First-principles data

Compound; Space group; System; experiment; Method; Remark; Result
cadmium(II) chloride (CdCl2); -; free-standing 2D crystal; -; DFT (PBEsol); -; ionization energy 7.9 eV
B2 LuAu; Pm-3m; -; a = 3.495 Å (CsCl type, 298 K); DFT (PBEsol); -; "ρ 14.66 g/cm³; ⟨dNN⟩ 3.014 Å; lattice constant a 3.480 Å; avg. NN distance at the Lu site (8 neighbors) 3.014 Å"
rock-salt gallium(III) nitride; -; -; GaN (P63mc): longitudinal speed of sound = 7.8 km/s (from the single-crystal elastic constants), transverse speed of sound = 4.44 km/s (from the single-crystal elastic constants), Debye temperature = 600 K (298 K); MACE-MPA-0 (machine-learned potential); -; "longitudinal sound speed in the polycrystalline material 7.021 km s⁻¹; shear sound speed (polycrystalline) 3.979 km s⁻¹; θD^el 617.8 K"
AlB2-type tantalum diboride; -; under +1.12% shear between [11-20] and [1-100]; -; PET-MAD-S 1.6 (machine-learned potential); without LO-TO splitting; highest Γ-point phonon frequency 842 cm-1
PdCrO2; C2/m; -1.5% uniaxial strain along [010]; PdCrO2 (R-3m): ordered moment = 2.2 μB (for Cr, at 2 K, by neutron diffraction, on a single crystal); DFT-LDA; -; "mean density of states in a window of roughly ±0.4 eV centred on EF 0.374 states/eV per atom; largest local magnetic moment (spin contribution) 1.974 μB; E_strain 1.896 meV/atom; longitudinal stress in uniaxial tension (+) or compression (−) -3.890 GPa"
CdAg2Sn; No. 225; P = 12 GPa; -; DFT-LDA; -; V/N 17 Å³/atom
quartz-type BPO4; P3121; -; volume = 9.48 Å³/atom (diffraction); PET-OMAD-S (machine-learned potential); -; V/N 10 Å³/atom
ZrHfCN; No. 156; -1.2% uniaxial strain parallel to [1-100]; -; r2SCAN meta-GGA; -; strain averaged over the two transverse directions 0.261 %